First-principles data

GdCl3 in P6_3/m, #176, +2% axial strain along [0001] at fixed cross-section
functional: PBEsol
max. atomic spin moment ms: 6.792 μB
energy relative to the unstrained structure: 1.889 meV/atom
σ (uniaxial, tension positive): 1.480 GPa

MnFeCr4S8 in F-43m, #216, -3% axial strain in the [110] direction
functional: PBEsol
remark: not the ground state
max. atomic spin moment ms: 3.900 μB
energy relative to the unstrained structure: 4.141 meV/atom
σ (uniaxial, tension positive): -2.453 GPa

Ba4AlFeNb2O12 in Amm2, #38, +4.5% axial strain along [010] at fixed cross-section
functional: PBEsol+U
max. atomic spin moment ms: 4.209 μB

GeCo in Pm-3m, spins ferromagnetic
functional: PBE
max. atomic spin moment ms: 0.863 μB

tetragonal PbVO3, -0.8% isotropic strain within the (110) plane
functional: r2SCAN
max. atomic spin moment ms: 1.004 μB
energy relative to the unstrained structure: 1.194 meV/atom
mean in-plane stress σ∥ (positive = tensile): -1.401 GPa

NiVAsO6 in Cc
functional: PBE
max. atomic spin moment ms: 1.535 μB

Li2MnF5 in C2/c, #15, -1% axial strain in the [010] direction
functional: PBEsol
remark: not the ground state
max. atomic spin moment ms: 3.147 μB
energy relative to the unstrained structure: 0.236 meV/atom
σ (uniaxial, tension positive): -0.701 GPa

MnS in Cmc2_1, #36, sheared by +4.5% between the [100] and [010] axes
functional: PBE
max. atomic spin moment ms: 3.978 μB
experiment: unstrained MnS (Fm-3m): ordered moment 4.54 μB (powder, for Mn, 4.2 K, neutron diffraction)

MnGa2S4 in I-4, #82, (110)-layered antiferromagnetic order
functional: PBEsol
max. atomic spin moment ms: 4.030 μB
energy relative to the FM-initialized state: -10.99 meV per Mn atom

KFeSe2 in C2/c, #15
functional: LDA
max. atomic spin moment ms: 2.504 μB
direction-averaged hole mass mh (harmonic mean): 0.932 m₀
experiment: ordered moment 3 μB (for Fe, moment perpendicular to chain)

Cs2Ti4Cr2O13 in C2/m, #12
functional: PBE+U
max. atomic spin moment ms: 2.200 μB

MnZnTi2O6 in R3, #146, sheared by +1.5% between the [1-100] and [11-20] axes
functional: PBE
max. atomic spin moment ms: 4.230 μB
energy relative to the unstrained structure: 0.551 meV/atom
shear stress τ: 1.109 GPa

Na2NiGaF7 in Imma, #74
functional: PBE+U
max. atomic spin moment ms: 1.840 μB

BaMn2Bi2 in I4/mmm, #139, +3.6% biaxial strain in (100), no Poisson relaxation
functional: PBEsol
max. atomic spin moment ms: 3.808 μB
energy relative to the unstrained structure: 18.50 meV/atom
mean in-plane stress σ∥ (positive = tensile): 2.961 GPa
experiment: unstrained BaMn2Bi2 (ThCr2Si2-type, I4/mmm): ordered moment 3.83 μB (single crystal, for Mn, 4 K, single-crystal neutron diffraction)

full-Heusler TiCo2Sn
functional: r2SCAN
max. atomic spin moment ms: 1.240 μB
VRH Poisson's ratio: 0.274
polycrystalline longitudinal sound velocity: 5.881 km/s
transverse elastic wave velocity in the polycrystal: 3.281 km/s
Debye temperature from elastic constants: 452.1 K
experiment: ordered moment 1.03 μB (for Co, Moment per Co)

AgCrSe2 in R3m, spins ferromagnetic
functional: LDA
max. atomic spin moment ms: 3.097 μB
experiment: AgCrSe2 (R3m): ordered moment 2.53 μB (for Cr, at 1.5 K, by neutron diffraction, on a powder)